Calculated properties

formula, space group, case, theory, remark, result, experiment
LaLuO3, Pnma, "temperature: 300, grain: 20, mass of: Lu, mass: 27.0", "Boltzmann equation in the hybrid HSE06, with Lu's mass set to 27", -, "κ_l,avg (grain size 20 nm, T = 300 K, BTE/HSE06, mass of one species changed) 1.81 W/(m·K)", -
Ti2NbC3, Immm, spin-orbit: if heavy, r²SCAN, -, "300 K resistivity of 8-nm-wide square nanowires from r2SCAN, corrected for spin-orbit interaction where applicable 23.0 μΩ cm", -
Ta3Si, P42/n, -, r²SCAN, -, formation energy per atom -0.48 eV atom⁻¹, formation enthalpy = -37 kcal/mol (298 K)
Zn2TaN3, Cmc21, -, r2SCAN+rVV10, -, magnetization M 0.00 Bohr magnetons per atom, -
PbCd6O8, Fm-3m, -, r²SCAN, -, volume per atom 13.9 Å3/atom, -
Tb2Rh6Si, Fm-3m, -, r²SCAN, -, ρ 10.83 g/cc; decomposition energy ΔE_d (compound minus competing phases) -8 meV/atom; density of states at the Fermi level 0.80 per eV per atom, -
ZrCu4In, F-43m, -, r2SCAN+rVV10, -, magnetization M 0.00 Bohr magnetons per atom, -
ilmenite-type zinc metatitanate, R-3, -, r2SCAN+U, -, volume per atom 10.3 Å3/atom, -
CaBr2·2H2O, Pbcn, -, HSE06, -, computed minimum direct band gap 5.94 eV; computed fundamental gap including spin–orbit effects 5.87 eV, -
Cu2HgSiTe2S2, C2, -, Boltzmann equation in r2SCAN+rVV10, -, "relative coherence contribution to the lattice thermal conductivity at room temperature (dispersion-corrected r2SCAN) 4.64 %; ratio of largest to smallest principal lattice thermal conductivity at room temperature from the phonon Boltzmann equation at the r²SCAN level 1.47; minimum over directions of the lattice thermal conductivity κ_l at room temperature from r2SCAN Boltzmann transport 1.16 W/(m·K); mean phonon Γ/ω (r2SCAN+vdW, 300 K) 2.9 %; Tr(κ_L)/3 at room temperature from DFT (r2SCAN) and the Boltzmann transport equation 1.47 W/(m·K)", -
ZnH3CPO4, R-3, -, r²SCAN, -, volume per atom 9.6 Å3/atom, "volume = 9.55 Å³/atom (296 K, diffraction)"
Sc6Ni2N, P21/c, "(10-4) surface, no spin", r²SCAN, -, E_vac − E_F 3.44 eV, -
cementite (triiron carbide), Pnma, (201) slab, r²SCAN, -, specific surface energy 2.35 J m⁻², -
orthorhombic MgSiN2, Pna21, -, HSE06, -, largest eigenvalue of the κ_l tensor at room temperature (HSE06 + BTE) 61.18 W/(m·K), -
BeAl2Te4, I-4, temperature: 300, HSE06, -, "largest eigenvalue of the κ_l tensor at room temperature (HSE06 + BTE) 9.55 W/(m·K); Tr(κ_L)/3 of the isotope-pure crystal at room temperature from the phonon Boltzmann equation with HSE06 10.29 W/(m·K); four-phonon scattering fraction for heat-carrying phonons at room temperature (BTE, HSE06) 8.7 %; phonon mean-free-path at a normalised accumulated thermal conductivity of 0.5 at room temperature (Peierls–Boltzmann equation, HSE06) 86.7 nm; HSE06 lattice thermal conductivity in the a direction at room temperature from the phonon BTE 9.55 W/(m·K); b-axis lattice thermal conductivity at room temperature (HSE06, phonon BTE) 9.55 W/(m·K)", -
Y3Zn4Si4, Immm, -, r²SCAN, -, formation energy per atom -0.51 eV atom⁻¹, -
FeTiSbO6, P42nm, "temperature: 300, mass of: Sb, mass: 180.9", "Boltzmann equation in r2SCAN+U, with Sb's mass set to 180.9", -, "average frequency-normalised phonon broadening at room temperature from Boltzmann transport in r2SCAN+U with a modified mass for one element 1.68 %; κ_C/(κ_P + κ_C) at room temperature (phonon BTE, r2SCAN+U, mass substitution on one element) 4.13 %; relative contribution of four-phonon processes to the scattering of heat-carrying modes at room temperature, from the r²SCAN+U Boltzmann transport equation with the atomic mass of one element modified 3.3 %; Λ_50 at room temperature (phonon BTE, r2SCAN+U, mass of one element changed) 68.9 nm", -
Fe4Ni3, I4/mmm, -, "r2SCAN, for the best-conducting or the mean polarisation", above a zero of ε1 at 1.33 eV that is too damped to count, energy ħω_pl of the lowest plasma resonance (highest-conductivity or mean polarisation) 11.93 eV, -
stannite Ag2CdGeSe4, -, -, HSE06, -, magnetization M 0.00 Bohr magnetons per atom, -
Li2MnSiS4(211) surface, I-4, -, r²SCAN, -, specific surface energy 0.63 J m⁻², -
AgBi3O6, P2/m, -, r2SCANh, -, computed band gap 1.40 eV, -
TiGeSi, Cmcm, -, isotropic Eliashberg theory in r2SCAN, -, "T_c (iso. Eliashberg, r2SCAN, incl. any SOC correction) 0.0 K", -
ScTi2N3, I4/mmm, -, r²SCAN, -, minimum eigenvalue of the electron-phonon resistivity tensor ρ_e-ph at room temperature 29.02 μΩ cm, -
ZrTa2C2, R-3m, -, r²SCAN, -, formation energy per atom -0.82 eV atom⁻¹, -